Simulation summary

Crystal & Symmetry & Case & Method & Remark & Result & experiment \\
\hline
W$_{3}$NbAl$_{2}$N$_{2}$ & P3m1 & - & AM05 & - & calculated VBM–CBM gap 0.00 eV & - \\
K2MnS2 & Ibam & +1.5% uniaxial strain along [100] & GGA-PBEsol & - & volume 26.3 Å³ per atom & unstrained K2MnS2 (Ibam): volume 27.06 Å³/atom (diffraction) \\
AuAlGeSe$_{4}$ & I$\bar{4}$ & - & HSEsol & - & volume 23.9 Å³ per atom & - \\
ScTiSnN & P$\bar{3}$m1 & - & LDA & - & electronic density of states near the Fermi level (within about 0.2 eV) 0.493 states/eV per atom & - \\
LaY2B6 & R-3m & +3% biaxial strain in the (0001) plane, other dimensions held & PET-OMat-S (machine-learned potential) & - & energy relative to the unstrained structure 15.61 meV per atom; mean in-plane stress σ$_{∥}$ (positive = tensile) 5.452 GPa & - \\
TiSn$_{2}$PtSe$_{8}$ & P2/m & - & HSE06+D3 & - & volume 24.7 Å³ per atom & - \\
ScCr$_{2}$AlO$_{6}$ & R3 & - & M06 & - & max. atomic spin moment m$_{s}$ 3.001 μB & - \\
Hf$_{5}$Ru$_{4}$Co & P4/mmm & - & HSE12s & - & calculated VBM–CBM gap 0.00 eV & - \\
Mg$_{4}$RuAg$_{3}$ & P4/mmm & - & PET-OMat-S (machine-learned potential) & - & G$_{Hill}$ 29.69 GPa; E$_{VRH}$ 77.93 GPa; elastic tensor component C$_{11}$ 90.27 GPa; elastic tensor component C$_{12}$ 65.22 GPa; elastic tensor component C$_{13}$ 56.73 GPa; elastic tensor component C$_{33}$ 86.24 GPa & - \\
GdAgS$_{2}$ & I4$_{1}$md & - & r²SCAN & without LO-TO splitting & highest phonon wavenumber at q = 0 (without LO–TO splitting) 286 cm-1 & - \\
Zr$_{2}$Zn$_{3}$Al$_{3}$ & Pmmm & under biaxial strain of -0.75% in the (100) plane & GAM & - & calculated VBM–CBM gap 0.00 eV & - \\
YFeNi$_{4}$ & F$\bar{4}$3m & - & GGA-PBEsol & - & net spin moment 0.75 Bohr magnetons per atom & YFeNi4 (alloy, P6/mmm): saturation moment per atom 0.6667 μB (4 K, magnetometry up to 21 kOe) \\
LaGa$_{2}$ & P6/mmm & uniaxially strained by +1% along [1$\bar{1}$00] & GGA-PBEsol & without LO-TO splitting & highest phonon wavenumber at q = 0 (without LO–TO splitting) 244 cm-1 & - \\
InAlB$_{2}$N$_{4}$ & P3m1 & - & mBJ & - & electron band mass 0.58 mₑ & - \\
C$_{10}$H$_{10}$F$_{6}$ClN$_{2}$P & C2/m & +4.5% shear, axes [100] and [010] & HSE06+D3 & - & average nearest-neighbor distance 1.251 Å; shortest P–neighbor distance in the first coordination shell 1.614 Å; longest center-to-vertex distance in the P coordination polyhedron 1.615 Å & - \\
Nb$_{10}$Si$_{7}$ & P$\bar{3}$1m & - & r²SCAN & - & E$_{form}$ -0.67 eV per atom & - \\
B3AlSb4 & Amm2 & - & r²SCAN & - & calculated E$_{g}$ (direct) 0.210 eV & - \\
VMnSe$_{5}$ & P2$_{1}$/m & with the lattice vectors of NbMnSe$_{5}$ & HSE & - & net spin moment 0.57 Bohr magnetons per atom & - \\
Nb$_{7}$Ru & I4/mmm & - & GFN1-xTB (tight binding) & - & elastic tensor component C$_{44}$ 48.59 GPa; isotropic Poisson ratio (VRH) 0.335; longitudinal sound velocity v$_{l}$ (polycrystalline) 4.533 km/s; transverse acoustic velocity v$_{T}$ in polycrystalline form 2.260 km/s; Debye temperature from elastic wave velocities 287.6 K & - \\
GeGaF$_{5}$ & C2/c & with the lattice vectors of SnGaF$_{5}$ & GGA-PBEsol & - & average nearest-neighbor distance 1.918 Å; average nearest-neighbor distance at the 4-coordinate Ge site 2.088 Å & - \\
Mn$_{2}$ZnGa & I4/mmm & - & HISS & - & calculated VBM–CBM gap 0.00 eV & - \\
V$_{3}$Al & P4/mmm & - & HSEsol & - & calculated VBM–CBM gap 0.00 eV & V3Al (A15, Pm-3n): band gap 0 eV (a metal, no gap) \\
Ti$_{3}$RuZn$_{2}$ & P4/mmm & uniaxially strained by +3% along [001] & HSE & - & calculated VBM–CBM gap 0.00 eV & - \\
Ta2CoIrSi2 & P-4m2 & - & PBE0 & - & calculated E$_{g}$ (direct) 2.434 eV & - \\